Calculated properties

Task: estimate the r2SCAN (on a learned potential's structures, which DFT didn't relax again where its forces were small, with any size correction from that potential's own relaxations) result for CaBi₂O₆ (P-31m).
Answer: migration barrier for O by vacancies in all three directions 1.38 eV

Q: What does r2SCAN give for HfCo3B2 (P6/mmm)?
A: The calculated band gap is 0.00 eV.

Task: estimate the r2SCAN+rVV10 result for K2MnF8 (Pnma).
Answer: bulk modulus 33 GPa

Task: estimate the r2SCAN result for Sc₃SiSe₂ (Immm).
Answer: shear modulus 57 GPa and Young's modulus 140 GPa

Task: estimate the HSE06 result for Ra₈Ga₈O₁₉ (C2/m).
Answer: net moment 0.00 μB per atom

Task: estimate the r2SCAN result for Mn₅Co₃ (Cmmm).
Answer: energy of formation -0.16 eV per atom

Q: What does RPBE give for Nb₂Be₁₇ (0001) (R-3m)?
A: The adsorption energy of H by RPBE is -0.71 eV, the adsorption energy of S by RPBE is -2.86 eV and the adsorption energy of H less that of S by RPBE is 2.15 eV.

Task: estimate the r2SCAN result for AgTaWO₆ (R3) (remark: no self-trapped carrier was found).
Answer: electron self-trapping energy 0.00 eV

Task: estimate the r2SCAN+rVV10 result for the point defect Fᵢ in AgIn₃P₂Te₂ (P-4m2).
Answer: volume that one added F atom takes up -0.1 Å³ and change of the cell's net moment with one F atom added 0.00 μB

Q: What does r2SCAN give for the neutral point defect V(N) in La₂SiN₃ (Cmce)?
A: The change of the net moment by a vacancy is 0.00 μB.

Q: What does r2SCAN+rVV10 give for Ba₃Bi₄O₁₂ (Im-3m)?
A: The volume is 16.3 Å³ per atom.

Q: What does r2SCAN+rVV10 give for In₂Ti₂O₇ (C2/m)?
A: The bulk modulus is 142 GPa.

Task: estimate the RPBE against the same mixture relaxed again result for BaMg₆Ge₂ (P4/mmm) (compare: mixture).
Answer: energy in RPBE above the mixture of its competing phases 26 meV per atom

Task: estimate the r2SCAN+rVV10, against HSE06's band edges result for the point defect Mgᵢ in Cu₂MgSnTe₄ (I-42m).
Answer: defect's donor level, below the conduction-band bottom 0.13 eV and defect's deepest level, from the nearer band edge 0.42 eV

Q: What does r2SCAN+rVV10 give for TlY₃Te₂ (Immm)?
A: The net moment is 0.00 μB per atom.

Experiment gives K2ZnSe2 (Ibam) a band gap of 3.4 eV (powder, diffuse reflectance).
Task: estimate the QSGW with the vertex result for K₂ZnSe₂ (Ibam).
Answer: band gap by QSGW with the vertex 4.39 eV and least direct gap by QSGW with the vertex 4.39 eV

Task: estimate the r2SCAN+rVV10 result for CaSn₂O₃ (Pnma).
Answer: energy of formation -2.04 eV per atom

Task: estimate the r2SCANh result for LaGaTe₂ (P2₁/m).
Answer: calculated band gap 1.66 eV

In the lab, CaZn2Sb2 (P-3m1) shows a band gap of 0.26 eV (polycrystal, thermal gap from the Seebeck maximum).
Q: What does r2SCAN+rVV10 give for CaZn₂Sb₂ (P-3m1)?
A: The calculated least direct gap is 0.15 eV and the calculated band gap with spin-orbit coupling is 0.00 eV.

Task: estimate the r2SCAN+rVV10 result for W₂CuAl₅ (P-4m2).
Answer: shear modulus 118 GPa and Young's modulus 288 GPa

Task: estimate the r2SCAN result for ScWB₄ (Pbam).
Answer: bulk modulus 239 GPa

Task: estimate the r2SCAN result for the (0001) surface of Ti2CuN (P63/mmc).
Answer: surface energy 1.93 J/m²

Q: What does the study of adsorption in HSE06 (starting from r2SCAN's structures) give for LaRhPdGe₂ (001) (I-4m2)?
A: The adsorption energy of CO by HSE06 is -0.908 eV.

Q: What does r2SCAN+U give for Ra2V3O9 (Cc)?
A: The energy of formation is -2.81 eV per atom.